PET-OMAD-S (machine-learned potential) run on Pb2Ge2S3Se [R-3m, No. 166] finished: lowest optical phonon at the zone centre (negative if imaginary) = -60.36 cm⁻¹
DFT-r2SCAN run on Hg4Zn2S3Se3 [P3m1, No. 156], -0.75% biaxial strain parallel to (0001) finished: volume = 25.2 Å³ per atom
rVV10 run on AlZn3GaSe6 [R3m, No. 160] finished: calculated band gap = 0.00 eV
optB86b-vdW run on MoSi2-type Zr2Pd [I4/mmm] (remark: without LO-TO splitting) finished: highest zone-center phonon = 228 cm⁻¹
r²SCAN+D3(BJ)-ATM run on Ba2ZnO2Br2 [C2/m] finished: calculated band gap = 4.39 eV
DFT (LDA) run on TiCd2 [P6/mmm, No. 191] finished: bulk modulus = 109 GPa
DFT-HSE06 run on ordered VGe0.5Sn0.5 [Pmm2, No. 25] finished: formation energy = 0.17 eV per atom
DFT-HSE06 run on MgInGaTe2S2 [P1] finished: calculated band gap = 2.26 eV
WC run on PdNi [Pm-3m, No. 221] finished: density of states within about 0.2 eV of the Fermi level = 1.595 states/eV per atom, mean Fermi velocity = 2.773 10⁵ m/s, spin polarisation near the Fermi level = -50.89 %, largest spin moment on one atom = 0.754 μB
DFT-PBEsol run on CuGa2AsS2 [I-4m2, No. 119] (remark: without LO-TO splitting) finished: highest zone-center phonon = 344 cm⁻¹
HSE12 run on PtCu [Pmma] finished: calculated band gap = 0.00 eV
DFT-HSE06 run on ScMo5 [C2/m, No. 12] finished: lowest optical phonon at the zone centre (negative if imaginary) = 144.9 cm⁻¹
MACE-MPA-0 (machine-learned potential) run on YAgSe2 [C2/m, No. 12] finished: elastic Debye temperature = 192.4 K
r²SCAN+D4 run on Rb2Zn2OSe2 [C2/m, No. 12] finished: mean electronic relative permittivity = 4.361, long-wavelength refractive index (mean over directions) = 2.088
DFT (LDA) run on Rh4IrPtCu6 [Cm, No. 8] finished: density of states within about 0.4 eV of the Fermi level = 1.116 states/eV per atom
DFT (LDA) run on SnHgSeTe [P-6m2, No. 187] (remark: doubtful: it includes the strain energy of another functional's geometry) finished: formation energy = -0.07 eV per atom
DFT-r2SCAN run on Al3P2As [P3m1, No. 156], -0.75% uniaxial deformation along [1-100] (remark: without LO-TO splitting) finished: highest zone-center phonon = 445 cm⁻¹
AK13 run on MgInGaHfO6 [R3, No. 146] finished: hole mass (harmonic mean over directions) = 2.563 m_e
DFT-r2SCAN run on Rh2ZnIn [P4/mmm, No. 123], +2% biaxial strain parallel to (110) finished: strain normal to the (110) plane = -1.600 %
DFT-r2SCAN run on Nb3Ta2Mo4 [P-3m1] finished: volume = 16.8 Å³ per atom
DFT-HSE06 run on NaGaAs [C2/m, No. 12] finished: lowest optical phonon at the zone centre (negative if imaginary) = 83.42 cm⁻¹
DFT-PBEsol run on LaNiPdAs2 [I-4m2] finished: density of states within about 0.2 eV of the Fermi level = 0.380 states/eV per atom
BEEF-vdW run on SrYAu2Zn2 [P-3m1, No. 164] finished: formation energy = -0.62 eV per atom
DFT-HSE06 run on CuInTe2 [I-42d], -1% biaxial strain in the (110) plane finished: calculated smallest direct gap = 1.034 eV, energy relative to the unstrained cell = 1.723 meV/atom, mean in-plane stress, positive in tension = -0.902 GPa; vs experiment: unstrained CuInTe2 (I-42d): band gap 1.06 eV
DFT-r2SCAN run on Rb2Au2HfS4 [C222] finished: electron effective mass = 0.32 electron masses
DFT-PBEsol run on K2InGaH4 [Amm2, No. 38] finished: volume = 19.3 Å³ per atom
PET-OMAD-S (machine-learned potential) run on alpha-quartz germanium oxide [P3121, No. 152], -1.5% biaxial strain parallel to (0001) finished: volume = 13.3 Å³ per atom; vs experiment: unstrained GeO2 (P3121): volume 13.54 Å³/atom (298 K, diffraction)
DFT-PBEsol run on manganese copper nitride [P-4m2, No. 115] finished: density = 7.654 g/cm³, mean distance to the nearest neighbour = 2.011 Å, lattice constant a = 3.774 Å, lattice constant c = 3.693 Å, mean distance from the Cu site to its 12 nearest neighbours = 2.650 Å
PET-MAD-S 1.6 (machine-learned potential) run on AgZr4InC2 [P-6m2, No. 187] finished: elastic constant C44 = 32.87 GPa, Poisson's ratio (Hill average) = 0.288, longitudinal speed of sound in a polycrystal = 5.047 km/s, transverse speed of sound in a polycrystal = 2.754 km/s, elastic Debye temperature = 349.6 K
DFT-r2SCAN run on In3ScO6 [R-3, No. 148] finished: density = 6.280 g/cm³, mean distance to the nearest neighbour = 2.107 Å, lattice constant a = 9.105 Å, lattice constant c = 10.73 Å, mean distance from the In site to its 6 nearest neighbours = 2.202 Å
r²SCAN+D3(BJ) run on SrZn2As2 [P-3m1, No. 164] (remark: doubtful: it includes the strain energy of another functional's geometry) finished: formation energy = -0.82 eV per atom
HISS run on TaNbCN [R3m, No. 160] finished: volume = 10.8 Å³ per atom